Formula  Symmetry  System  experiment  Functional  Remark  Result
HgHF  F-43m  -  -  GW (G0W0 from PBE)  -  calculated electronic band gap 1.20 eV
hexagonal TaSiC2  P63mc  -  -  r²SCAN  -  density of states N(E) averaged over approximately EF ± 0.2 eV 0.332 states/eV per atom
SiC  Pmm2  -  SiC (α, P63mc): density = 3190 kg/m³ (ceramic)  r²SCAN  -  lattice parameter a 2.896 angstrom; unit cell dimension b 6.732 angstrom; c 4.360 angstrom; density ρ 3.133 g/cm³; avg. NN distance rNN 1.822 angstrom; shortest C–neighbor distance in the first coordination shell 1.598 angstrom
Ga4PN3  P-43m  -  -  GFN1-xTB (tight binding)  -  volume per atom 15.2 Å³ per atom
C15 NaPt2  Fd-3m  -  -  vdW-DF  doubtful  density of states N(E) averaged over approximately EF ± 0.2 eV 0.413 states/eV per atom
orthorhombic RuV3O8  Pmmm  -  -  PET-OMat-S (machine-learned potential)  doubtful: it relaxed to a cell whose proportions differ from the given one's by over 8%  lowest optical phonon frequency at Γ (imaginary shown as negative) 83.58 cm^-1
hexagonal MgZn2O3  P63mc  under biaxial strain of +3% in the (10-10) plane  MgZn2O3 (alloy, P63mc): band gap = 3.99 eV (film, optical transmission)  HSE06@PBE  -  calculated direct band gap 2.840 eV
orthorhombic NbW2MoS8  Pmm2  same cell size and shape as NbW2MoSe8  -  TPSS  -  calculated electronic band gap 0.00 eV
trigonal ZrSi5C6  P3m1  same cell size and shape as TiSi5C6  -  GGA-PBEsol  -  avg. NN distance rNN 1.878 angstrom; average distance from the Zr site to its 4 nearest neighbors 2.083 angstrom
hexagonal CrTaS4  P-6m2  under biaxial strain of +1.5% in the (0001) plane  -  rev-vdW-DF2  -  lattice parameter a 3.240 angstrom; c 11.99 angstrom; density ρ 5.505 g/cm³; avg. NN distance rNN 2.402 angstrom; shortest Cr–neighbor distance in the first coordination shell 2.346 angstrom; d_max from Cr to its first coordination shell 2.346 angstrom
hexagonal Ir6GeSi2  P-62m  -  -  GGA-PBE  -  density ρ 16.26 g/cm³; avg. NN distance rNN 2.402 angstrom; lattice parameter a 6.258 angstrom; c 3.861 angstrom; mean distance between the Ir site and its first-shell neighbors 2.757 angstrom
rhombohedral CsBiO2  R-3m  -  -  MACE-MPA-0 (machine-learned potential)  -  elastic stiffness constant C44 23.34 GPa; Poisson's ratio (Voigt–Reuss–Hill average) 0.279; aggregate compressional wave velocity VP 3.667 km s⁻¹; shear sound speed (polycrystalline) 2.029 km s⁻¹; Debye temperature from elastic constants 245.3 K
trigonal Ce2ZrO6  P-3m1  -  -  DFT-LDA  -  direction-averaged hole mass mh (harmonic mean) 2.112 m₀
Bi2S3 (bismuth trisulfide)  -  isolated sheet, in-plane εxx = εyy = +2%  -  HSE  -  calculated electronic band gap 2.01 eV
tetragonal HfVO4  P-421m  under biaxial strain of -2% in the (001) plane  -  MACE-MPA-0 (machine-learned potential)  -  volume per atom 11.3 Å³ per atom
orthorhombic Sn2Pb3CGe4  Imm2  -  -  r²SCAN  -  volume per atom 27.7 Å³ per atom